1. AuCu in Pm-3m, No. 221, keeping the PdCu lattice: DFT (r2SCAN) compression modulus 251 GPa [measured: unstrained AuCu (alloy, Fm-3m): bulk modulus 163 GPa ((C11+2C12)/3 from measured elastic constants)]
2. C5H8BrIN2OTe in P-1, No. 2: rVV10 compression modulus 15 GPa
3. RuAl4Ni5 in P3m1, on the lattice of RuCo4Ni5: HISS theoretical VBM–CBM gap 0.0 eV
4. Zr4FeCu3 in P4/mmm, No. 123: hybrid DFT (HSE06) theoretical VBM–CBM gap 0.0 eV
5. CaSc2FeO6 in R-3, No. 148: PET-OMat-S (machine-learned potential) volume 13 Å³ per atom
6. RuCo4Cu3 in Pmmm: DFT-PBEsol average DOS within approximately ±0.2 eV of the Fermi level 1.218 states/eV per atom, spin polarization P close to the Fermi level -43.99 %, largest local spin magnetic moment μ_spin 1.596 μB
7. Ba2ZrSTe2Se in Immm, No. 71: PET-MAD-S 1.6 (machine-learned potential) ΔE_f -2.0 eV atom⁻¹
8. C28H14O6 in P21/c: HSE06+D3(BJ) theoretical VBM–CBM gap 1.1 eV
9. BaTi2O5 in Pnma, No. 62, +0.75% (100) biaxial strain: DFT (r2SCAN) volume 14 Å³ per atom [measured: unstrained BaTi2O5 (C2): volume 12.70 Å³/atom (293 K, diffraction)]
10. Ti2FeIr2CuGa2 in P-4m2, No. 115, -1.5% (001) biaxial strain: DFT (r2SCAN) total magnetic moment per atom 0.2 μB/atom
11. C12H28NiP2Se4 in P2_1/c, No. 14: DFT (LDA) theoretical VBM–CBM gap 0.8 eV
12. FeSbSe in P2_1/c, No. 14, (001)-plane biaxial strain: +2.4%, cell clamped out of plane: DFT (r2SCAN) ΔE vs. the undeformed cell 18.38 meV atom⁻¹, average in-plane stress (σ_xx + σ_yy)/2 (tensile > 0) 6.499 GPa
13. In3BN2P2 in P3m1, No. 156, at a pressure of 3 GPa: PET-OMAD-S (machine-learned potential) volume 16 Å³ per atom
14. Ni3Sb2 in Ibam, No. 72, keeping the Pd3Sb2 lattice: hybrid DFT (HSE06) average DOS within approximately ±0.2 eV of the Fermi level 0.396 states/eV per atom
15. C13H16Ru in P-1, No. 2, at a pressure of 4 GPa: r2SCAN0 theoretical minimum vertical band gap 5.175 eV
16. CsNiO2 in Cmcm, No. 63, nonmagnetic calculation: DFT (r2SCAN) volume 22 Å³ per atom
17. ZnInSbTe in R3m, No. 160: PET-OMAD-S (machine-learned potential) (remark: without LO-TO splitting) highest-frequency Γ mode without LO–TO splitting 188 1/cm
18. TaSn2Pt2Se10 in P-3m1, No. 164: r2SCAN+D3(BJ) volume 23 Å³ per atom
19. ordered In0.5Ga0.5As in Pmm2, No. 25: OFR2 (remark: doubtful) mean Fermi speed 10.32 10⁵ m/s
20. Ca4AgPd3Zn2 in C2, No. 5: SG4 average DOS within approximately ±0.2 eV of the Fermi level 0.438 states/eV per atom
21. MnFe7 in Fm-3m, No. 225: DFT-PBEsol (remark: doubtful) compression modulus 233 GPa
22. Pd2AgSb in P4/mmm: BLYP ΔE_f -0.2 eV atom⁻¹
23. CdI2-type TiTe2: r2SCAN+D3(BJ) volume 27 Å³ per atom [measured: volume 26.76 Å³/atom (diffraction)]
24. Ga2Sb4N3P3 in P3m1, No. 156: rev-vdW-DF2 ΔE_f 0.2 eV atom⁻¹